Simulation summary

formula & symmetry & system & theory & remark & result & experiment \\
\hline
2H-cuprous aluminate & P6₃/mmc & - & SCAN & - & theoretical direct gap Eg,dir 2.797 eV & - \\
HfSSe & - & sheet, uniaxial ε = +0.8% along the shortest lattice translation & DFT (LDA) & - & lowest optical-branch frequency at the BZ center (negative for an imaginary mode) 51.76 1/cm & - \\
AgP₂ (silver diphosphide) & P2₁/c & +1% biaxial strain parallel to (001) & HSE06@PBE & - & theoretical E_gap 1.13 eV & - \\
In3I2Br & P-6m2 & - & DFT-PBE & - & effective mass of electrons 0.21 m0 & - \\
WMoS4 & - & sheet, +2% uniaxial strain along a shortest lattice vector & AM05 & - & ionisation energy 5.79 eV & - \\
BAs (boron arsenide) & P6₃/mmc & - & SevenNet-l3i5 (machine-learned potential) & doubtful: it includes the strain energy of another functional's geometry & formation energy from the elements 0.36 eV/atom & - \\
In₂Al₃P₅ & R3m & - & PET-OMat-S (machine-learned potential) & - & Debye temperature derived from elastic moduli 395.7 K & - \\
TiTa2NbN4 & R3m & at 2 GPa & DFT-r2SCAN & - & cell length a 3.070 Å; c-axis lattice parameter 30.36 Å; volumetric mass density 11.23 g/cm³; average nearest-neighbor distance 2.159 Å; d_min(Ta–first shell) 2.165 Å; maximum first-shell bond length around tantalum 2.185 Å & - \\
MoAl3 & I4/mmm & - & DFT-PBEsol & - & cell length a 3.775 Å; c-axis lattice parameter 8.317 Å; volumetric mass density 4.955 g/cm³; average nearest-neighbor distance 2.670 Å & - \\
ZnGa₂PbO₆ & P-6m2 & - & DFT-PBE & - & theoretical E_gap 0.00 eV & - \\
SnSi₂O₆ & C222 & - & DFT-r2SCAN & - & effective mass of electrons 0.63 m0 & - \\
BaPS3 & P21/c & - & DFT-PBE & - & theoretical E_gap 3.11 eV & band gap 4.3 eV (powder, 295 K, UV-vis diffuse reflectance) \\
GeZr₃O₈ & Pmmm & - & vdW-DF-cx & doubtful & harmonic mean of the directional hole effective masses 1.040 m0 & - \\
Bi₂RuFeO₆ & R3 & - & DFT-r2SCAN & - & magnetic moment 0.41 μ_B/atom & - \\
Y₂AlN₃ & P-3m1 & at a pressure of 8 GPa & DFT-r2SCAN & - & harmonic mean of the directional hole effective masses 0.433 m0 & - \\
BaSr₂Hf₃O₉ & P-3m1 & - & DFT-PBE & - & theoretical direct gap Eg,dir 3.958 eV & - \\
AlSc₂InN₄ & I4/mmm & - & MACE-MPA-0 (machine-learned potential) & without LO-TO splitting & maximum zone-center phonon frequency (no LO-TO splitting) 530 1/cm & - \\
trigonal Se & P3221 & +1.6% biaxial strain in the (10-10) plane, other dimensions held & PET-OMat-S+D3(BJ) (machine-learned potential) & without LO-TO splitting & maximum zone-center phonon frequency (no LO-TO splitting) 205 1/cm & unstrained Se (trigonal, P3121): highest zone-centre phonon 237 cm⁻¹ (A1 mode, Raman scattering) \\
ScAlO₃ (scandium aluminate) & R32 & +0.75% biaxial strain parallel to (11-20) & DFT-PBEsol & - & cell length a 5.085 Å; c-axis lattice parameter 13.67 Å; volumetric mass density 3.930 g/cm³; average nearest-neighbor distance 1.957 Å; d_min(O–first shell) 1.907 Å; maximum first-shell bond length around oxygen 2.016 Å & unstrained ScAlO3 (perovskite, Pnma): density 4.28 g/cm³ \\
Sc₂YInO₆ & R3 & biaxially strained by +1.5% in the (0001) plane, cell otherwise fixed & DFT (LDA) & - & strain energy per atom 7.217 meV atom⁻¹; ⟨σ∥⟩ (tension positive) 6.745 GPa & - \\
anti-Ruddlesden-Popper Ca₄Sb₂O & - & - & r2SCAN+rVV10 & without LO-TO splitting & maximum zone-center phonon frequency (no LO-TO splitting) 353 1/cm & - \\
Cs₃YBr₆ & Fm-3m & at a pressure of 1.5 GPa & rSCAN & - & effective mass of electrons 0.38 m0 & - \\
delta-titanium dihydride & Fm-3m & - & TPSS & - & density of states within about 0.2 eV of the Fermi energy 0.570 states/eV per atom; Fermi velocity averaged over the Fermi surface 1.941 10⁵ m/s & - \\
NbP (niobium phosphide) & I4₁md & -1.5% biaxial strain parallel to (110) & DFT-PBE & - & cell length a 3.329 Å; c-axis lattice parameter 11.26 Å; volumetric mass density 6.595 g/cm³; average nearest-neighbor distance 2.505 Å; d_min(P–first shell) 2.505 Å; maximum first-shell bond length around phosphorus 2.553 Å & unstrained NbP (NbP type, room-temperature phase, I41md): a = 3.325, c = 11.38 Å; unstrained NbP (β, I41md): density 6.48 g/cm³ \\